Computed values

[hybrid DFT (HSE06)] Rb2Ti2O5 (C2/m): cell volume per atom = 17 Å^3/atom
[r2SCAN+rVV10] GeAsTe2 (P4/mmm): cell volume per atom = 26 Å^3/atom
[r2SCAN+U] Li6Fe2O7 (P-1): cell volume per atom = 9 Å^3/atom
[DFT (r2SCAN)] Ba2LuBiO6 (R-3): cell volume per atom = 16 Å^3/atom
[DFT (r2SCAN)] Na2HgGeTe4 (I-42m): cell volume per atom = 30 Å^3/atom
[hybrid DFT (HSE06)] Ag6Si2O7 (P2/c): cell volume per atom = 14 Å^3/atom [measured: volume 13.57 Å³/atom (diffraction)]
[hybrid DFT (HSE06)] TaNb2O6 (P2_1/c): cell volume per atom = 12 Å^3/atom
[r2SCAN+rVV10] BaCuBi (P6_3/mmc): cell volume per atom = 30 Å^3/atom [measured: volume 30.43 Å³/atom (diffraction)]
[r2SCAN+rVV10] La3Sb2S (P-3m1): cell volume per atom = 31 Å^3/atom
[r2SCAN+rVV10] Ag4TeS5 (I4/m): cell volume per atom = 19 Å^3/atom
[DFT (r2SCAN)] BaMg2O3 (Immm): cell volume per atom = 13 Å^3/atom
[hybrid DFT (HSE06)] Cu3AsS4 (Pmn2_1): cell volume per atom = 18 Å^3/atom [measured: volume 18.46 Å³/atom (diffraction)]
[DFT (r2SCAN)] B3 MgTe: cell volume per atom = 34 Å^3/atom [measured: MgTe (P63mc): volume 33.00 Å³/atom (diffraction)]
[DFT (r2SCAN)] Fe15GaGe4 (R-3m): cell volume per atom = 12 Å^3/atom
[r2SCAN+rVV10] LaCu2In2 (P2_1/m), NSP calculation: cell volume per atom = 21 Å^3/atom
[r2SCAN+rVV10] Nd4ZnTe3 (Cmmm): cell volume per atom = 31 Å^3/atom
[DFT (r2SCAN)] AgZnGaTe3 (I-42d): cell volume per atom = 30 Å^3/atom
[hybrid DFT (HSE06)] BeP2 (C2/c): cell volume per atom = 16 Å^3/atom
[DFT (r2SCAN)] SrI4 (C2/m): cell volume per atom = 50 Å^3/atom
[DFT (r2SCAN)] Li4Sr2MgGe2N6 (C2/m): cell volume per atom = 12 Å^3/atom
[r2SCAN+U] AgNi2SeO6 (P1): cell volume per atom = 11 Å^3/atom
[DFT (r2SCAN)] Sr3Ga2P4 (C2/c): cell volume per atom = 25 Å^3/atom
[DFT (r2SCAN)] Ru2NbAl (Fm-3m): cell volume per atom = 15 Å^3/atom [measured: volume 14.43 Å³/atom (diffraction)]
[r2SCAN+rVV10] Bi3SbS6 (P2_1/m): cell volume per atom = 25 Å^3/atom
[r2SCAN+rVV10] NdTmTe3 (Pnma): cell volume per atom = 31 Å^3/atom
[DFT (r2SCAN)] BaSn3O4 (R3m): cell volume per atom = 21 Å^3/atom
[DFT (r2SCAN)] L10-ordered MnGa: cell volume per atom = 14 Å^3/atom
[DFT-PBEsol] Cu2HfGa (P6_3/mmc): cell volume per atom = 15 Å^3/atom
[hybrid DFT (HSE06)] ordered ZnTe0.75Se0.25 (P-43m): cell volume per atom = 28 Å^3/atom
[DFT (r2SCAN)] ScSe2 (C2/m): cell volume per atom = 24 Å^3/atom
[DFT (r2SCAN)] Ba2Pd (Pnma): cell volume per atom = 38 Å^3/atom
[DFT (r2SCAN)] SrGeSe2 (P2_1/c): cell volume per atom = 29 Å^3/atom